Co4HfVSi4 [Cmmm, orthorhombic] by PET-OMat-S (machine-learned potential) => lowest zone-center optical phonon frequency (negative if imaginary) 87.31 cm^-1
GaAl2As3 [I-4m2, tetragonal] by PET-OMAD-S (machine-learned potential) => bulk modulus B 66 GPa
SiGe [Pmna], -3% biaxial strain in the (001) plane by DFT (PBEsol) => energy difference ΔE with respect to the unstrained lattice 19.27 meV atom⁻¹, mean biaxial stress (tension positive) -4.969 GPa
CdZnSSe [Pmm2], at 1.5 GPa by HSE06@PBE => theoretical smallest valence-to-conduction band gap at the same k-point 2.006 eV; vs measured: Cd0.5Zn0.5S0.5Se0.5 (wurtzite, P63mc): band gap 2.43 eV (film, 300 K, optical transmission)
Pt3Bi2Se2 [I213, cubic], uniaxially strained by -2% along [110] by DFT (PBE) => density of states N(E) averaged over approximately EF ± 0.4 eV 0.278 states/eV per atom, energy difference ΔE with respect to the unstrained lattice 0.951 meV atom⁻¹, stress along the uniaxial loading direction (positive for tension) -0.636 GPa
Nb2CO2, sheet, +1% biaxial strain in its plane by DFT (PBEsol) => density of states N(E) averaged over approximately EF ± 0.2 eV 0.197 states/eV per atom, energy difference ΔE with respect to the unstrained lattice 3.692 meV atom⁻¹, mean in-plane 2D stress (positive = tensile) 3.784 N/m
Y2GeSiO7 [Cm, monoclinic] by r²SCAN+rVV10 => atomic volume 13.5 Å³/atom
Sr2RhO2S2 [Imm2, orthorhombic], uniaxially strained by +1.5% along [001] by DFT (PBE) => atomic volume 18.8 Å³/atom
cubic perovskite PbSnO3 [Pm-3m], at 6 GPa by DFT-LDA => electron effective mass m* 0.22 m_0
hexagonal close-packed Os, +3% (11-20) biaxial strain by DFT-LDA => density of states N(E) averaged over approximately EF ± 0.2 eV 0.635 states/eV per atom, average electron speed at the Fermi level 7.600 10⁵ m/s, energy difference ΔE with respect to the unstrained lattice 69.63 meV atom⁻¹, mean biaxial stress (tension positive) 25.53 GPa
InB3N4 [Imm2, orthorhombic] by PET-MAD-S 1.6 (machine-learned potential) (remark: doubtful: it includes the strain energy of another functional's geometry) => formation energy from the elements -0.18 eV/atom
ordered NbAs0.5P0.5 [Imm2, orthorhombic], -1% (100) biaxial strain by PBE+SOC (remark: doubtful) => density of states N(E) averaged over approximately EF ± 0.2 eV 0.164 states/eV per atom